DFT results

With PBEsol, we obtain for the (11-20) surface of wurtzite BeO (P63mc) (8.1 Å film) an avg. NN distance r_NN of 1.587 angstrom, a distance between the top and bottom atomic planes of the slab of 6.689 angstrom and a separation of the closest pair of atoms of 1.524 angstrom. With PBEsol, we obtain for an ultrathin sheet of SbRhS₄ an IP of 5.73 eV. Calculations on Bi_{Mo} (next to 6 Te) in trigonal ordered MoSe₀.₅Te₁.₅ (#156) (-2.25% biaxial strain in the (0001) plane, 1/8 doping) with HSE06 (remark: doubtful: the moment doesn't fit the electron count, so bands are partly filled on this k-mesh) yield a calculated HOMO-LUMO gap of 0.000 eV, a net spin magnetic moment per cell of 2 μB and a maximum local spin moment of 0.457 μB. Calculations on C_{N} (site 2 of 8) in monoclinic ordered Ga₀.₁₂₅Al₀.₈₇₅N (#6) (x_C = 6.25%) with PBEsol yield a maximum local spin moment of 0.280 μB. Calculations on the (100) surface of Sr2HfTiO6 (I4/m) (8.4 Å film) with LDA+U (remark: doubtful: it includes the strain energy of another functional's geometry) yield a surface energy γ of 1.46 J m⁻². Calculations on the (100) surface of ThCr2Si2-type BaPd₂As₂ (6.8 Å thick film) with PET-OMAD-S (machine-learned potential) yield a surface energy γ of 0.72 J m⁻². Calculations on the (112̄0) surface of rhombohedral Hg₂AsI (#160) (4.5 Å thick film) with PBEsol yield an IP of 5.64 eV. With LDA, we obtain for GaAlAsSb (R3m) (remark: doubtful) an electron band mass of 0.09 m_0. With PET-MAD-S 1.6 (machine-learned potential), we obtain for Sn_{Al} in tetragonal CuAlGe₂P₄ (#82) (1 out of 4) a substitution energy E_sub of 1.57 eV. Calculations on CsYZnTe3 (Cmcm) with PET-MAD-S 1.6 (machine-learned potential) yield a bulk modulus of 21 GPa. With PBE, we obtain for neutral V_{C} (next to 6 Zr) in rhombohedral zirconium niobium carbide (Zr₃NbC₄) (#166) (calculated in a cell of 32 atoms) a density of states within about 0.4 eV of the Fermi energy of 0.270 states/eV per atom. With MACE-MPA-0 (machine-learned potential), we obtain for monoclinic palladium cobalt iridium silicide (PdCo₂IrSi₈) (#10) a G_H of 41.63 GPa, a VRH-averaged elastic modulus E of 115.6 GPa, a highest Γ-point phonon frequency of the simulation cell of 361.3 cm⁻¹ and a mixing enthalpy with respect to Cmmm PdCo₃Si₈ and Cmmm PdIr₃Si₈ of 5.822 meV/atom. With PET-OMAD-S+D3(BJ) (machine-learned potential), we obtain for the (11-20) surface of Na3Li3Bi2 (P-6m2) (13.0 Å film) a surface energy γ of 0.59 J m⁻². Calculations on an ultrathin sheet of 3R-molybdenum diselenide (4 ML) with rVV10 (remark: doubtful) yield an IP of 5.10 eV. With SCAN, we obtain for trigonal Si₂CGe (#156) a density of states within about 0.4 eV of the Fermi energy of 0.125 states/eV per atom. With r2SCAN+rVV10, we obtain for Mo_{Re} in tetragonal rhenium nitride tetrachloride (ReNCl₄) (#79) (1 out of 4) a calculated max. energy gap near E_F of 0.876 eV and a calculated HOMO-LUMO gap of 0.000 eV. With r2SCAN, we obtain for C_{N} (site 3 of 6) in monoclinic Zn₆WTeN₈ (#6) (x_C = 6.25%) a length of lattice vector a of 5.378 angstrom, a lattice parameter b of 6.508 angstrom, a lattice parameter c of 5.708 angstrom, an avg. dopant–NN distance (4 neighbors) of 2.043 angstrom and a relative change in mean atomic volume of 0.585 %. With PBEsol, we obtain for the (110) surface of CsCl-type PdAl (12.9 Å thick film) a surface energy γ of 1.40 J m⁻². Calculations on trigonal ordered In₀.₅Ga₀.₅S (#164) with PBE+D3(BJ) yield a harmonic mean of the directional hole effective masses of 0.312 m_0. Calculations on the (11-20) surface of wurtzite AlP (P63mc) (13.5 Å film) with r2SCAN yield an IP of 5.97 eV. With PBEsol, we obtain for the (100) surface of tetragonal LaSbTe (#129) (6.6 Å thick film) a vacuum work function of 4.37 eV. With LDA, we obtain for the (110) surface of niobium metal (Nb) (9.2 Å thick film) an avg. NN distance r_NN of 2.713 angstrom, a distance between the top and bottom atomic planes of the slab of 6.679 angstrom and a separation of the closest pair of atoms of 2.713 angstrom. With r2SCAN, we obtain for the (110) surface of tetragonal titanium vanadium carbide (TiVC₂) (#123) (16.8 Å thick film) a surface energy γ of 1.41 J m⁻². Calculations on cubic tin(IV) sulfide (SnS₂) (#227) with PW91 yield a calculated direct band gap of 1.265 eV. Experimentally, SnS2 (CdI2 type (C6), P-3m1) has a smallest direct gap of 2.88 eV (direct transition, optical absorption). Calculations on neutral V_{O} in trigonal strontium tin molybdenum oxide (SrSnMoO₆) (#149) (calculated in a cell of 27 atoms) with PBEsol yield an average displacement of first-nearest-neighbor atoms away from the defect site of 0.258 angstrom and a maximum host-atom displacement of 0.286 angstrom. Calculations on neutral V_{In} in trigonal ordered CuIn₀.₅Al₀.₅O₂ (#164) (supercell size: 32 atoms, reference: pure elements) with PBEsol yield a formation energy of 5.19 eV. Calculations on the (112̄0) surface of trigonal magnesium zinc oxide (MgZn₂O₃) (#156) (9.8 Å thick film) with HSEsol yield a calculated direct band gap of 3.167 eV. In the lab, MgZn2O3 (alloy, P63mc) shows a band gap of 3.99 eV (film, optical transmission). With PET-OMat-S (machine-learned potential), we obtain for neutral V_{Se} (site 2 of 4) in a sheet of TaNbWSe₄S₂ (supercell size: 27 atoms, reference: pure elements) a formation energy of 2.56 eV. With PBE+D2, we obtain for spinel SiGe₂N₄ (remark: doubtful: it includes the strain energy of another functional's geometry) a mixing enthalpy with respect to Fd3̄m Ge₃N₄ and Fd3̄m Si₃N₄ of 89.04 meV/atom. With r2SCAN+D3(BJ), we obtain for P substituting for S (next to 3 Mo) in ZrMoS4 (P-6m2) (1 in 16) a substitution energy E_sub of 1.59 eV. With PBE, we obtain for the (100) surface of PdPtGeSi (Pmn21) (3.6 Å film) a density of states within about 0.2 eV of the Fermi energy of 0.577 states/eV per atom. Calculations on SnGeSe4 (P2/m) with revPBE+D3(BJ) (remark: doubtful) yield a density of states within about 0.2 eV of the Fermi energy of 0.122 states/eV per atom.